CrTi2VC4 [C2/m, #12]
functional: MACE-MPA-0 (machine-learned potential)
lowest zone-centre optic mode frequency (negative when imaginary): 154.8 1/cm

Hf2ZrS6 [C2/m, #12], (001) in-plane biaxial strain of -1%
functional: DFT-LDA
calculated minimum vertical band gap: 0.828 eV

wurtzite indium(III) antimonide, (0001) in-plane biaxial strain of +1%
functional: GGA-PBEsol
remark: without LO-TO splitting
maximum zone-center phonon frequency (no LO-TO splitting): 171 1/cm
measured: unstrained InSb (F-43m): highest zone-centre phonon 179.5 cm⁻¹ (300 K, THz-TDS and far-FTIR reflectivity)

Pb3CdSn2Te6 [Amm2], -1% biaxial strain in the (100) plane
functional: GGA-PBE
volume: 32.8 Å^3/atom

CaIn2SiGe [I4mm, #107]
functional: GGA-PBEsol
formation energy from the elements: -0.13 eV per atom

PtNiCu2 [R-3m]
functional: GGA-PBEsol
remark: doubtful
density of states N(E) averaged over approximately E_F ± 0.2 eV: 0.684 states/eV per atom

sodalite-type magnesia
functional: SevenNet-l3i5 (machine-learned potential)
formation energy from the elements: -2.57 eV per atom
measured: MgO (periclase, Fm-3m): formation enthalpy -601.7 kJ/mol, or -3.1181 eV/atom (298 K, coarse crystals)

Cd2Sc2InGaO8 [C2/m, #12]
functional: GGA-PBE
minimum first-shell distance around O: 2.049 Å
maximum first-shell O–neighbour separation r_max: 2.226 Å

Na2HCl [R-3m], +1% biaxial strain in the (10-10) plane, other dimensions held
functional: GGA-PBEsol
strain energy: 0.110 meV atom⁻¹
direction-averaged in-plane stress σ_ip (positive for tension): 0.543 GPa

ordered Hf0.5Ti0.5C [P4/mmm, #123]
functional: DFT-LDA
density of states N(E) averaged over approximately E_F ± 0.2 eV: 0.154 states/eV per atom
avg. Fermi velocity v_F: 5.205 10⁵ m/s

SnGeSi2O8 [C2, #5]
functional: SevenNet-0 (machine-learned potential)
bulk elastic modulus: 18 GPa

Ti2Si3C5 [P3m1], at 4 GPa
functional: GGA-PBEsol
calculated electronic band gap: 1.16 eV